DFT results

GFN1-xTB (tight binding) predicts that NbMo₃S₆Se₂ (space group #156) has a cell volume per atom of 17.8 Å3/atom.
MACE-MPA-0 (machine-learned potential) gives α′-NaV₂O₅ a cell volume per atom of 13.5 Å3/atom. As measured, it has a volume of 12.12 Å³/atom (diffraction).
LDA predicts that Al₆P₅As (space group #25) has a cell volume per atom of 20.4 Å3/atom.
GFN1-xTB (tight binding) predicts that AlB₇As₈ (space group #42) (remark: doubtful: it relaxed to a cell whose proportions differ from the given one's by over 8%) has a cell volume per atom of 17.1 Å3/atom.
PBE gives NaTlI₂ (space group #123) a cell volume per atom of 36.4 Å3/atom.
PBEsol gives La2O2Se (space group P-3m1) a cell volume per atom of 20.1 Å3/atom. Experiment gives it a volume of 20.44 Å³/atom (diffraction).
PBE+D2 gives γ-copper(I) iodide (space group #216) a cell volume per atom of 26.3 Å3/atom. When it is measured, the volume is 29.08 Å³/atom (diffraction).
PBE gives lead scandium niobate (Pb₂ScNbO₆) (space group #25) a cell volume per atom of 14.4 Å3/atom.
PBE predicts that Hf₃Mo₃CN₅ (space group #10) has a cell volume per atom of 11.2 Å3/atom.
PET-OMAD-S (machine-learned potential) predicts that A15 Mo3Al (space group Pm-3n) (+1.2% biaxial strain in the (001) plane) has a cell volume per atom of 15.1 Å3/atom.
PET-OMat-S (machine-learned potential) predicts that NiCu (space group #221) has a cell volume per atom of 11.2 Å3/atom.
r2SCAN predicts that α-Sn (space group Fd-3m) has a cell volume per atom of 35.4 Å3/atom. When Sn (Fd-3m) is measured, the volume is 34.19 Å³/atom (diffraction).
LDA predicts that ordered Hf₀.₃₇₅Zr₀.₆₂₅N (space group #187) (-1.5% [0001] uniaxial strain) has a cell volume per atom of 11.3 Å3/atom.
r2SCAN predicts that wurtzite boron phosphide ((0001) in-plane biaxial strain of +0.5%) has a cell volume per atom of 11.8 Å3/atom. Experimentally, unstrained BP (F-43m) has a volume of 11.68 Å³/atom (diffraction).
SevenNet-l3i5+D3(BJ) (machine-learned potential) predicts that AgBiO2 (space group C2/m) has a cell volume per atom of 18.4 Å3/atom.
PBEsol predicts that ZnGeN2 (space group Ima2) has a cell volume per atom of 13.4 Å3/atom. As measured, ZnGeN2 (Pna21) has a volume of 11.40 Å³/atom (diffraction).